compound & symmetry & case & functional & remark & result & lab value \\
\hline
monoclinic lithium auride (LiAu) & P2/m & - & DFT (PBE) & - & lattice parameter a 4.788 Å; lattice parameter b 2.809 Å; cell length c 7.289 Å; density ρ 10.42 g/cm³; average distance from each atom to its closest neighbor 2.687 Å; angle β between the conventional lattice vectors a and c 96.00 ° & - \\
monoclinic selenium disulphide (SeS2) & C2 & - & PBE+D3(BJ) & - & lattice parameter a 7.133 Å; lattice parameter b 4.288 Å; cell length c 9.312 Å; density ρ 3.338 g/cm³; average distance from each atom to its closest neighbor 2.144 Å; angle β between the conventional lattice vectors a and c 90.77 ° & - \\
rhombohedral Cu3Zn2 & R-3m & - & DFT (PBE) & - & lattice parameter a 2.642 Å; cell length c 32.34 Å; density ρ 8.193 g/cm³; average distance from each atom to its closest neighbor 2.587 Å; minimum distance from Cu to its nearest neighbors 2.558 Å; maximum first-shell bond length around copper 2.642 Å & - \\
tetragonal WO3 & P4/ncc & +1.5% uniaxial strain along [110] & DFT (PBEsol) & - & lattice parameter a 5.337 Å; cell length c 7.805 Å; density ρ 6.927 g/cm³; average distance from each atom to its closest neighbor 1.841 Å; minimum distance from O to its nearest neighbors 1.776 Å; maximum first-shell bond length around oxygen 1.911 Å & unstrained WO3 (P4/ncc): a = 5.288, c = 7.863 Å (diffraction); unstrained WO3 (monoclinic, P21/c): density 7.2 g/cm³ \\
TaNb2V3N6 & Pm & -2% uniaxial strain along [010] & DFT (PBEsol) & - & lattice parameter a 5.651 Å; lattice parameter b 2.787 Å; cell length c 7.398 Å; density ρ 8.816 g/cm³; average distance from each atom to its closest neighbor 2.094 Å; minimum distance from Nb to its nearest neighbors 2.105 Å & - \\
rhombohedral Ga7PAs6 & R3m & (0001) plane strained biaxially by -1.2% & DFT (PBE) & - & lattice parameter a 3.992 Å; cell length c 69.61 Å; density ρ 5.024 g/cm³; average distance from each atom to its closest neighbor 2.447 Å; minimum distance from Ga to its nearest neighbors 2.388 Å; maximum first-shell bond length around gallium 2.489 Å & - \\
rhombohedral Au5Sn & R32 & -1.5% [1-100] uniaxial strain & DFT (PBE) & - & lattice parameter a 5.132 Å; cell length c 14.70 Å; density ρ 16.20 g/cm³; average distance from each atom to its closest neighbor 2.928 Å; minimum distance from Sn to its nearest neighbors 2.944 Å; maximum first-shell bond length around tin 3.013 Å & unstrained Au5Sn (ζ', hcp, R32): density 17.08 g/cm³; unstrained Au5Sn (R32): a = 5.092, c = 14.333 Å (diffraction) \\
trigonal Cd5HgS5Se & P3m1 & P = 0.5 GPa & r2SCAN meta-GGA & - & lattice parameter a 4.187 Å; cell length c 20.43 Å; density ρ 5.364 g/cm³; average distance from each atom to its closest neighbor 2.551 Å; average Hg-site bond length (4 nearest neighbors) 2.587 Å & - \\
layered lithium niobite & - & - & DFT (PBEsol) & - & lattice parameter a 2.891 Å; cell length c 10.39 Å; density ρ 5.821 g/cm³; average distance from each atom to its closest neighbor 2.110 Å; minimum distance from O to its nearest neighbors 2.105 Å; maximum first-shell bond length around oxygen 2.125 Å & a = 2.9, c = 10.46 Å (experimental value quoted from earlier work) \\
ScAlIn2N4 & P2/m & +2% biaxial strain in the (001) plane & DFT (PBE) & - & lattice parameter a 5.635 Å; lattice parameter b 3.266 Å; cell length c 5.495 Å; density ρ 6.248 g/cm³; average distance from each atom to its closest neighbor 2.213 Å; minimum distance from In to its nearest neighbors 2.312 Å & - \\
monoclinic ordered Hf0.25Ti0.75O2 & C2/m & (100) plane strained biaxially by +4.5% & DFT (PBEsol) & - & lattice parameter a 8.769 Å; lattice parameter b 6.299 Å; cell length c 4.863 Å; density ρ 5.565 g/cm³; average distance from each atom to its closest neighbor 1.992 Å; minimum distance from Ti to its nearest neighbors 1.973 Å & - \\
orthorhombic Pb2SnTiS6 & Amm2 & - & DFT (PBEsol) & - & lattice parameter a 8.117 Å; lattice parameter b 7.290 Å; cell length c 9.199 Å; density ρ 4.719 g/cm³; average distance from each atom to its closest neighbor 2.412 Å; minimum distance from Ti to its nearest neighbors 2.215 Å & - \\
Ge2ZrTiO8 & P2 & +1.5% biaxial strain in the (001) plane & r2SCAN meta-GGA & - & lattice parameter a 5.449 Å; lattice parameter b 5.468 Å; cell length c 5.462 Å; density ρ 4.846 g/cm³; average distance from each atom to its closest neighbor 1.928 Å; minimum distance from Ge to its nearest neighbors 1.891 Å & - \\
body-centered cubic vanadium metal & - & P = 1.5 GPa & DFT (PBEsol) & - & lattice parameter a 2.951 Å; density ρ 6.581 g/cm³; average distance from each atom to its closest neighbor 2.556 Å; minimum distance from V to its nearest neighbors 2.556 Å; maximum first-shell bond length around vanadium 2.556 Å; relative change in volume ΔV/V_0 -0.741 % & V (bcc, Im-3m) at ambient pressure: a = 3.039 Å (298 K), density 6110 kg/m³, or 6.11 g/cm³ (292 K) \\
MnFeNi2 & Pmm2 & -3.6% uniaxial strain along [100] & DFT (PBEsol) & doubtful & lattice parameter a 2.355 Å; lattice parameter b 7.261 Å; cell length c 7.306 Å; density ρ 9.097 g/cm³; average distance from each atom to its closest neighbor 2.354 Å; minimum distance from Fe to its nearest neighbors 2.355 Å & - \\
orthorhombic Fe14CoNi & Cmmm & (001) plane strained biaxially by +1% & DFT (PBEsol) & - & lattice parameter a 5.648 Å; lattice parameter b 8.003 Å; cell length c 7.854 Å; density ρ 8.414 g/cm³; average distance from each atom to its closest neighbor 2.413 Å; minimum distance from Co to its nearest neighbors 2.403 Å & - \\